Calculated properties

compound	space group	case	lab value	method	atomic volume [Å³ per atom]
β-beryllia	-	-	volume = 6.97 Å³/atom (diffraction)	WC	7.3
orthorhombic CoGaAl2	Cmcm, orthorhombic	-	-	PBEsol	13.8
cubic HfTiMoPd	F-43m, cubic	-	-	PBEsol	16.3
cubic CaY2O4	Fd-3m, cubic	-	-	MS0	15.9
Ti2Pt2PbSi	P-4m2	-	-	PET-OMAD-S (machine-learned potential)	18.5
trigonal ordered Sn0.5Ge0.5	P3m1, trigonal	ε_biax = +0.75% in the (11-20) plane	-	revTPSS	29.2
Pb2ZnO2Br2	C2/m	-	-	rVV10+U	22.2
orthorhombic WRuIrCu	Pmmm, orthorhombic	-	-	r²SCAN+rVV10	13.7
In5AsSb4	I-4	-	-	AM05	33.6
tetragonal Au3GeS4	I-42m, tetragonal	-	-	rev-vdW-DF2	22.3
CaMgBiI	R-3m	-	-	rVV10	34.8
orthorhombic In3AsS2	Immm, orthorhombic	-	-	MS-PBEl	22.9
tetragonal La2OS2	P4/nmm, tetragonal	-	-	LDA	23.0
Cs2TeI3Cl3	Fmm2	-	-	PBEsol	38.5
hexagonal NiPd5	P-62m, hexagonal	-	-	EAM (force field)	14.3
rocksaline MgMoN2	-	uniaxial strain ε = +1% along [0001]	unstrained MgMoN2 (P63/mmc): volume = 9.68 Å³/atom (298 K, diffraction)	PET-OMAD-S (machine-learned potential)	9.6
HfZr3Pd8	Immm	-	-	PBEsol	16.7
cubic dicalcium germanide	-	-	Ca2Ge (P63mc): volume = 31.39 Å³/atom (diffraction)	PBEsol	30.0
monoclinic ordered Sn0.75Ge0.25Se2	P2/m, monoclinic	-	-	r²SCAN+rVV10	25.5
triclinic ordered AgIn0.5Al0.5Se0.5S1.5	P1, triclinic	-	-	PBEsol	23.0
tetragonal Mg2TiSn	P4/mmm, tetragonal	-	-	rSCAN	19.7
CuIn4Sb4S	R3m	-	-	PET-OMat-S (machine-learned potential)	32.5
tetragonal BaMgIn3	I-4m2, tetragonal	-	-	MACE-MPA-0 (machine-learned potential)	30.2
tetragonal AuLiCuPSe4	I-4, tetragonal	uniaxial strain ε = +1% along [001]	-	SCAN0	21.8